First-principles data

* tetragonal CdP2: revPBE (remark: of the electrons alone, at long wavelengths) refractive index 3.11, birefringence 0.0993 [expt.: refractive index 3.422 (single crystal, at 632.8 nm, in the basal plane, 293 K)]
* Na2W2O7 [Cmce, no. 64]: RPBE (remark: of the electrons alone, at long wavelengths) refractive index 1.74, birefringence 0.227
* galena (PbS) [Fm-3m], on the r2SCAN+rVV10 structure: r2SCAN+rVV10 with independent particles and HSE06's gap (remark: at long wavelengths) refractive index 3.71, birefringence 0.000 [expt.: refractive index 4.1 (bulk)]
* β-Ga2O3 [C2/m, no. 12]: PBE+D3 (remark: of the electrons alone, at long wavelengths) refractive index 2.04, birefringence 0.0293 [expt.: refractive index 1.95 (β, at 589 nm)]
* BaGa2Ge2O8 [P2_1/c, no. 14]: PBE0 (remark: of the electrons alone, at long wavelengths) refractive index 1.65, birefringence 0.0220
* Bi2Mo3O12 [P2_1/c, no. 14]: BLYP (remark: it relaxed far from the starting structure; of the electrons alone, at long wavelengths) refractive index 2.17, birefringence 0.122
* AlSb [F-43m, no. 216], r2SCAN+rVV10 optimized structure: r2SCAN with spin-orbit coupling, by independent particles and with the shift to HSE06's gap, at 589 nm refractive index 3.73, birefringence 0.000 [expt.: refractive index 3.3 (at 2000 nm, at 2 µm wavelength)]
* alpha′-NaV2O5, r2SCAN+rVV10 optimized structure: PBEsol+U (remark: on the structure from r²SCAN+rVV10, of the electrons alone, at long wavelengths) refractive index 2.93, birefringence 2.15
* rock-salt BaSe [Fm-3m]: GGA-PBE (remark: of the electrons alone, at long wavelengths) refractive index 2.29, birefringence 0.000 [expt.: refractive index 2.268 (B1, at 589 nm)]
* double perovskite Ba2GdNbO6 [I4/m, no. 87], using the r²SCAN-relaxed structure: HSE (remark: on the structure from r²SCAN, of the electrons alone, at long wavelengths) refractive index 2.07, birefringence 0.0158
* orthorhombic perovskite LaGaO3, using the r²SCAN-relaxed structure: r2SCAN with independent particles and HSE06's gap, at long wavelengths refractive index 2.06, birefringence 0.0292
* olivine LiFePO4: B3LYP (remark: of the electrons alone, at long wavelengths) refractive index 1.71, birefringence 0.0211 [expt.: refractive index 1.695 (triphylite, at 589 nm, middle principal value), size of the birefringence 0.007 (triphylite, at 589 nm)]
* Ba(N3)2 [P2_1/m, no. 11]: revPBE+D3 (remark: of the electrons alone, at long wavelengths) refractive index 1.72, birefringence 0.325
* B1 RbF, using the r²SCAN-relaxed structure: GGA-PBEsol (remark: on the structure from r²SCAN, of the electrons alone, at long wavelengths) refractive index 1.46, birefringence 0.000 [expt.: refractive index 1.396 (at 589 nm, 298 K)]
* Li2MoO4 [R-3]: PBE+U (remark: of the electrons alone, at long wavelengths) refractive index 1.68, birefringence 0.00628
* eskolaite (Cr2O3): revPBE+D3 (remark: of the electrons alone, at long wavelengths) refractive index 3.11, birefringence 0.119 [expt.: refractive index 2.5 (eskolaite, approximate value)]